Calculated properties

Measurements on ScPdSb (F-43m) find a band gap of 0.23 eV. According to DFT (LDA), half-Heusler ScPdSb (F-43m) has a calculated largest energy gap near the Fermi level of 0.295 eV and a calculated electronic gap between occupied and empty levels of 0.295 eV.
At the DFT-HSE06 level, GaAl2As2P (P3m1) shows a calculated largest energy gap near the Fermi level of 1.978 eV and a calculated electronic gap between occupied and empty levels of 1.978 eV.
At the DFT-HSE06 level, ordered MgSe0.5Te0.5 (Pmn2_1) shows a calculated largest energy gap near the Fermi level of 2.805 eV and a calculated electronic gap between occupied and empty levels of 2.805 eV.
According to DFT-HSE06, C substituting for N (site 1 of 2) in Ti2N2O (Cc) (25% C) has a calculated largest energy gap near the Fermi level of 1.063 eV, a calculated electronic gap between occupied and empty levels of 1.063 eV, a total magnetic moment per cell of 1 Bohr magnetons and a maximum site-projected spin moment of 0.316 Bohr magnetons.
According to DFT-HSE06, a N atom occupying an O lattice site (1-fold site) in Pb2CuTeO6 (I4/m) (1 out of 30) (remark: doubtful) has a calculated largest energy gap near the Fermi level of 1.528 eV.
At the DFT-PBE level, a neutral Al vacancy (site 5 of 6) in Al6PAs2Sb3 (Pm) (48-atom simulation cell) shows a calculated largest energy gap near the Fermi level of 0.286 eV and a calculated electronic gap between occupied and empty levels of 0.000 eV.
In the lab, HfO2 (P21/c) shows a band gap of 5.7 eV (monoclinic). According to HSE06@PBE, monoclinic HfO2 (P21/c) has a calculated largest energy gap near the Fermi level of 5.857 eV and a calculated electronic gap between occupied and empty levels of 5.857 eV.
At the HSEsol level, an ultrathin sheet of TiAsCl shows a calculated largest energy gap near the Fermi level of 1.314 eV and a calculated electronic gap between occupied and empty levels of 1.314 eV.
According to DFT-HSE06, a neutral Si-on-C antisite (next to 1 Hf and 3 Si) in HfSiC2 (P6_3mc) (biaxial ε_∥ = +0.8%, (0001) plane in the ordered lattice's basis, cell size 32 atoms) has a calculated largest energy gap near the Fermi level of 1.357 eV and a calculated electronic gap between occupied and empty levels of 1.357 eV.
At the PBE0@PBE level, a neutral Se vacancy in a sheet of WSeTe (36-atom cell) shows a calculated largest energy gap near the Fermi level of 2.326 eV and a calculated electronic gap between occupied and empty levels of 2.326 eV.
According to HSE06+D3(BJ), a Ge atom occupying a Si lattice site in ZnSnSi2O7 (C2) (1 out of 6) has a calculated largest energy gap near the Fermi level of 4.831 eV and a calculated electronic gap between occupied and empty levels of 4.831 eV.
At the revPBE level, TiSiC2 (Cm) shows a calculated largest energy gap near the Fermi level of 0.880 eV and a calculated electronic gap between occupied and empty levels of 0.880 eV.
At the DFT-HSE06 level, a neutral Al-on-In antisite (site 1 of 2) in InAlAs2 (Ima2) (32-atom cell) shows a calculated largest energy gap near the Fermi level of 1.284 eV and a calculated electronic gap between occupied and empty levels of 1.284 eV.
In the lab, undoped HfSe2 (1T octahedral layered, P-3m1) shows a band gap of 1.13 eV. According to PBE+D3(BJ), a Br atom occupying a Se lattice site in HfSe2 (P-3m1) (-0.75% equibiaxial strain parallel to (0001), Br doping level 5.56%) has a calculated largest energy gap near the Fermi level of 0.314 eV and a calculated electronic gap between occupied and empty levels of 0.000 eV.
At the DFT-HSE06 level, a B atom occupying a C lattice site (next to 4 Si) in ordered Sn0.2Si0.8C (I-4) (1 out of 20) (remark: doubtful: the moment doesn't fit the electron count, so bands are partly filled on this k-mesh) shows a calculated largest energy gap near the Fermi level of 1.921 eV, a calculated electronic gap between occupied and empty levels of 0.000 eV, a total magnetic moment per cell of 0.748 Bohr magnetons and a maximum site-projected spin moment of 0.099 Bohr magnetons.
According to HSE06@PBE, an O atom occupying a S lattice site in orthorhombic SiS2 (Ibam) (1 out of 24) has a calculated largest energy gap near the Fermi level of 3.804 eV and a calculated electronic gap between occupied and empty levels of 3.804 eV.
Experimentally, MgGeN2 (Pna21) has a band gap of 4.28 eV (film, optical transmittance). At the mBJ level, a neutral Li interstitial in MgGeN2 (P3m1) (biaxial ε_∥ = -2.25%, (0001) plane in the ordered lattice's basis, cell size 36 atoms) shows a calculated largest energy gap near the Fermi level of 1.632 eV and a calculated electronic gap between occupied and empty levels of 0.000 eV.
In the lab, undoped SnS2 (hexagonal, P-3m1) shows a band gap of 2.3 eV. According to DFT-r2SCAN, a neutral Sn vacancy in SnS2 (Fd-3m) (48-atom simulation cell) has a calculated largest energy gap near the Fermi level of 0.599 eV and a calculated electronic gap between occupied and empty levels of 0.258 eV.
According to PBE0, ZrTiS3Se (P3m1) has a calculated largest energy gap near the Fermi level of 1.405 eV and a calculated electronic gap between occupied and empty levels of 1.405 eV.
According to HSEsol, Ge has a calculated largest energy gap near the Fermi level of 0.254 eV and a calculated electronic gap between occupied and empty levels of 0.254 eV.
At the DFT-PBEsol level, K4PtGeF12 (P-3m1) shows a calculated largest energy gap near the Fermi level of 2.623 eV and a calculated electronic gap between occupied and empty levels of 2.623 eV.
At the WC level, a neutral Li vacancy (4-fold site) in α-LiH2N (I-4) (32-atom cell) shows a calculated largest energy gap near the Fermi level of 3.052 eV and a calculated electronic gap between occupied and empty levels of 0.000 eV.
According to GFN1-xTB (tight binding), a neutral C vacancy (site 2 of 5) in ordered Ge0.4Si0.6C (R3m) (40-atom simulation cell) has a calculated largest energy gap near the Fermi level of 0.820 eV and a calculated electronic gap between occupied and empty levels of 0.820 eV.
According to DFT-PBE, an ultrathin sheet of Sc2F3Br3 has a calculated largest energy gap near the Fermi level of 3.072 eV and a calculated electronic gap between occupied and empty levels of 3.072 eV.
According to BLYP+D3(BJ), a neutral Na vacancy in NaAlI4 (Pnma) (24-atom simulation cell) (remark: doubtful: the moment doesn't fit the electron count, so bands are partly filled on this k-mesh) has a calculated largest energy gap near the Fermi level of 3.605 eV and a calculated electronic gap between occupied and empty levels of 0.000 eV.
Experimentally, SrSb2O6 (P-31m) has a band gap of 5.0 eV (powder, optical). At the HSE06@PBE level, PbSb2O6-type SrSb2O6 (P-31m) shows a calculated largest energy gap near the Fermi level of 4.377 eV and a calculated electronic gap between occupied and empty levels of 4.377 eV.
At the HSE06@PBE level, a neutral Ge-on-Te antisite in SnGe3TeSe3 (Pm) (32-atom cell) shows a calculated largest energy gap near the Fermi level of 0.388 eV and a calculated electronic gap between occupied and empty levels of 0.099 eV.
At the r2SCAN+rVV10 level, As substituting for Se (site 3 of 5) in Cd6SSe5 (P3m1) (1 in 15) shows a calculated largest energy gap near the Fermi level of 0.894 eV and a calculated electronic gap between occupied and empty levels of 0.000 eV.
At the DFT-r2SCAN level, a neutral H interstitial in GeSi2 (Imm2) (30-atom simulation cell) shows a calculated largest energy gap near the Fermi level of 0.572 eV and a calculated electronic gap between occupied and empty levels of 0.000 eV.
Experiment gives Si0.5Ge0.5 (alloy, amorphous) an optical gap of 1.45 eV (film, hydrogenated a-Si,Ge:H, about 50 at.% Ge, glow discharge, Tauc plot). At the DFT-PBE level, ordered Si0.5Ge0.5 (Cm) shows a calculated largest energy gap near the Fermi level of 0.403 eV and a calculated electronic gap between occupied and empty levels of 0.403 eV.
At the HSE06@PBE level, a neutral Zn-on-Cd antisite (site 3 of 3) in Cd3Zn3S5Se (P3m1) (36-atom cell) shows a calculated largest energy gap near the Fermi level of 1.526 eV and a calculated electronic gap between occupied and empty levels of 1.526 eV.
At the DFT-PBE level, a Cl atom occupying a S lattice site in MgPbSSe (Cm) (-1.6% equibiaxial strain parallel to (11-20), Cl doping level 25%) shows a calculated largest energy gap near the Fermi level of 0.594 eV and a calculated electronic gap between occupied and empty levels of 0.000 eV.